compound, symmetry, case, functional, calculated smallest valence-to-conduction band gap at the same k-point [eV], lab value
Zn3S2Se, P3m1, +2% biaxial strain in the (0001) plane, HSE06@PBE, 2.565, -
NaCu3O2, R-3m, -, PBE+U, 1.521, -
SnSi5C6, P3m1, +1.6% uniaxial strain along [0001], DFT (PBE), 2.192, -
BaPbZrHfO6, Pmm2, -, HSEsol, 5.047, -
InAlO3, R3m, -, HSE06@PBE, 3.866, -
tetragonal perovskite potassium niobium oxide, -, -, GW (G0W0 from LDA), 3.802, -
HfSi4C5, R3m, -, HSE06+D3(BJ)-ATM, 2.127, -
CdZn3Se4, P-43m, -, r2SCAN0, 3.173, "CdZn3Se4 (alloy, F-43m): band gap = 2.46 eV (film, 15 K, photoluminescence)"
Al2S3 (aluminium sulfide), Cc, -4.5% biaxial strain in the (001) plane, DFT (PBE), 2.791, unstrained Al2S3 (P61): band gap = 4.1 eV
zinc-blende CdTe, F-43m, -2% biaxial strain in the (001) plane, DFT (PBEsol), 0.624, unstrained CdTe (F-43m): band gap = 1.56 eV (0 K)
WMoS4, P-6m2, +0.75% biaxial strain in the (0001) plane, PBE+D3(BJ), 1.460, "unstrained Mo0.5W0.5S2 (alloy, 2H, P63/mmc): smallest direct gap = 1.94 eV (80 K, reflectance spectroscopy)"
NaInGeS4, P6_3, -, GLLB-SC, 2.517, -
BaSrHf2O6, P4/mmm, at 4.5 GPa, LDA (VWN), 3.674, -
CdP2, I4122, +1.5% shear strain between [110] and [001], r2SCAN meta-GGA, 1.778, "unstrained CdP2 (P43212): band gap = 2.02 eV (single crystal, 293 K)"
SnGeSi2O8, Cmm2, -, WC, 2.173, -
BaSrNBr, R3m, -, DFT (PBE), 1.547, -